DFT results

La4Pt2Au (C2/c, No. 15); DFT-r2SCAN; mean atomic volume: 28.6 Å^3/atom
RbAlSiO4 (Pna2_1, No. 33); DFT-r2SCAN; mean atomic volume: 15.3 Å^3/atom
infinite-layer LaNiO2; DFT-r2SCAN; mean atomic volume: 13.1 Å^3/atom
Li2AgSb (F-43m, No. 216); DFT-r2SCAN; mean atomic volume: 18.1 Å^3/atom; vs expt.: volume = 17.83 Å³/atom (diffraction)
CsVB2O6 (Cc, No. 9); DFT-r2SCAN; mean atomic volume: 14.5 Å^3/atom
strontium fluorapatite (Sr5(PO4)3F); DFT-r2SCAN; mean atomic volume: 14.2 Å^3/atom; vs expt.: volume = 14.05 Å³/atom (diffraction)
Na5SnTe (P4/mmm, No. 123); DFT-r2SCAN; mean atomic volume: 29.7 Å^3/atom
H2O (I41md); r2SCAN+rVV10; mean atomic volume: 9.9 Å^3/atom; vs expt.: H2O (R-3): volume = 8.45 Å³/atom (diffraction)
PrInO3 perovskite; DFT-r2SCAN; mean atomic volume: 13.9 Å^3/atom
ZnGaSnP3 (Cm, No. 8); DFT-HSE06; mean atomic volume: 22.0 Å^3/atom
Na3CdTcO6 (C2); DFT-r2SCAN; mean atomic volume: 13.1 Å^3/atom
Cu3Ga4Ge (I4/mcm, No. 140); DFT-r2SCAN; mean atomic volume: 15.2 Å^3/atom
Ra2AuTl (Pmma, No. 51); DFT-r2SCAN; mean atomic volume: 40.0 Å^3/atom
K2Sc2As2O7 (P-3m1); r2SCAN+rVV10; mean atomic volume: 19.1 Å^3/atom
BiAsO4 (I4_1/amd, No. 141); DFT-r2SCAN; mean atomic volume: 14.2 Å^3/atom; vs expt.: BiAsO4 (P21/c): volume = 13.35 Å³/atom (diffraction)
beta-ZrSi (Cmcm, No. 63); BEEF-vdW; mean atomic volume: 17.6 Å^3/atom; vs expt.: volume = 17.49 Å³/atom (diffraction)